KLaS2 (R-3m): theory against experiment

### Lattice constant a
| source | value | notes |
|---|---|---|
| DFT (PBEsol) | 4.242 Å | calculated |
| r2SCAN meta-GGA | 4.291 Å | calculated |
| HSE06 hybrid DFT | 4.282 Å | calculated |
| lab | 4.265 Å | 300 K, diffraction |
| lab | 4.264 Å | α-NaFeO2 type, X-ray diffraction |

### Lattice constant c
| source | value | notes |
|---|---|---|
| DFT (PBEsol) | 21.7 Å | calculated |
| HSE06 hybrid DFT | 22.04 Å | calculated |
| r2SCAN meta-GGA | 21.95 Å | calculated |
| lab | 21.929 Å | 300 K, diffraction |
| lab | 21.895 Å | NaFeO2 type |

### Volume
| source | value | notes |
|---|---|---|
| PET-MAD-S 1.6 (machine-learned potential) | 29 Å³/atom | calculated |
| CHGNet 0.3.0 (machine-learned potential) | 29.46 Å³/atom | calculated |
| DFT-LDA | 27.06 Å³/atom | calculated |
| r2SCAN meta-GGA | 29.17 Å³/atom | calculated |
| rSCAN | 29.04 Å³/atom | calculated |
| PBEsol+D3(BJ) | 26.88 Å³/atom | calculated |
| r2SCAN+rVV10 | 28.66 Å³/atom | calculated |
| DFT (PBE) | 29.46 Å³/atom | calculated |
| r2SCAN+D3(BJ) | 28.59 Å³/atom | calculated |
| revTPSS | 29.24 Å³/atom | calculated |
| DFT (PBEsol) | 28.17 Å³/atom | calculated |
| SOGGA | 27.93 Å³/atom | calculated |
| MACE-MPA-0 (machine-learned potential) | 29.54 Å³/atom | calculated |
| HSE06 hybrid DFT | 29.16 Å³/atom | calculated |
| lab | 28.79 Å³/atom | 300 K, diffraction |